DFT results

We ran r²SCAN on O3-sodium cobalt oxide [R$\bar{3}$m, #166] and found that its computed VBM–CBM gap is 1.7 eV.
We ran LDA on Zr$_{2}$CN [P$\bar{3}$m1, #164] and found that its N(E) within ~0.2 eV of E$_{F}$ is 0.330 states/eV per atom and its average electron speed at the Fermi level is 4.963 10⁵ m/s.
When Zr$_{2}$HfCN$_{2}$ [P3m1, #156] is calculated with PBEsol, the compression modulus is 262 GPa.
When TaNbMoC2 [R3m] is calculated with PET-OMat-S (machine-learned potential), the wavenumber of the lowest-lying optical phonon at the Brillouin zone centre (negative if imaginary) is 93.59 cm-1.
We ran HSE06@PBE on wurtzite aluminum nitride (under biaxial strain of -1% in the (0001) plane) and found that its computed minimum direct band gap is 5.771 eV. As measured, unstrained AlN (2H, P63mc) has a band gap of 6.2 eV (direct).
When AlGaInP$_{3}$ [P3m1, #156] (ε_[0001] = +0.8%, uniaxial) is calculated with PET-OMAD-S+D3(BJ) (machine-learned potential), the V/N is 21 Å^3/atom.
We ran LDA on half-Heusler PdTiGe and found that its computed minimum direct band gap is 1.541 eV.
When Ca$_{3}$NSb [Pm$\bar{3}$m, #221] is calculated with HSE06, the computed VBM–CBM gap is 1.1 eV.
When magnesium germanium nitride [R$\bar{3}$m, #166] (under biaxial strain of +1.5% in the (0001) plane) is calculated with PBEsol, the lattice strain perpendicular to the (0001) planes is -0.374 %.
We ran PBEsol on VNbC2 [P-6m2] and found that its density ρ is 5.941 g cm⁻³, its ⟨d$_{NN}$⟩ is 2.064 angstrom, its cell length a is 3.575 angstrom, its length of lattice vector c is 4.239 angstrom and its ⟨d$_{NN}$⟩ (Nb site, 5-fold coordination) is 2.086 angstrom.
We ran PBE+SOC on cubic niobium(IV) carbide (under biaxial strain of -0.8% in the (001) plane) and found that its computed VBM–CBM gap is 0.0 eV. In experiments on unstrained NbC (Fm-3m), the band gap is 0 eV (a metal, no gap).
We ran PW91 on GaYN$_{2}$ [P$\bar{4}$m2, #115] (under biaxial strain of -0.75% in the (110) plane) and found that its directionally averaged hole effective mass (harmonic mean) is 1.495 m_e, its strain energy per atom is 0.658 meV/atom and its ⟨σ$_{∥}$⟩ (tension positive) is -0.944 GPa.
When Sn$_{2}$GeSi [P$\bar{4}$m2, #115] is calculated with GFN1-xTB (tight binding), the Voigt–Reuss–Hill shear modulus is 15.84 GPa, the Young's modulus (Voigt–Reuss–Hill average) is 43.99 GPa, the elastic stiffness constant C$_{11}$ is 82.78 GPa, the elastic stiffness constant C$_{12}$ is 60.32 GPa, the elastic stiffness constant C$_{13}$ is 55.31 GPa and the elastic stiffness constant C$_{33}$ is 84.05 GPa.
We ran LDA on Hg$_{4}$Te$_{3}$S [P$\bar{4}$3m, #215] and found that its Voigt–Reuss–Hill shear modulus is 13.40 GPa, its Young's modulus (Voigt–Reuss–Hill average) is 36.98 GPa, its highest Γ-point phonon frequency of the simulation cell is 230.4 cm-1, its formation energy referenced to the F$\bar{4}$3m phases of HgTe and HgS is 22.52 meV/atom, its Poisson's ratio (Hill) is 0.380 and its longitudinal sound velocity v$_{l}$ (polycrystalline) is 2.910 km/s.
When NiCoSi$_{4}$ [P4/mmm, #123] is calculated with PBEsol, the N(E) within ~0.2 eV of E$_{F}$ is 0.184 states/eV per atom, the isotropically averaged Drude plasma energy is 5.618 eV, the free-carrier plasma energy in the ab plane is 5.771 eV, the ħω_p,c is 5.299 eV, the direction-averaged ρλ is 14.69 10⁻¹⁶ Ω m² and the basal-plane ρλ is 14.00 10⁻¹⁶ Ω m².
When zinc-blende boron nitride (under biaxial strain of -1% in the (001) plane) is calculated with non-SCC DFTB (tight binding), the V/N is 6 Å^3/atom. Measurements on unstrained BN (F-43m) find a volume of 5.91 Å³/atom (diffraction).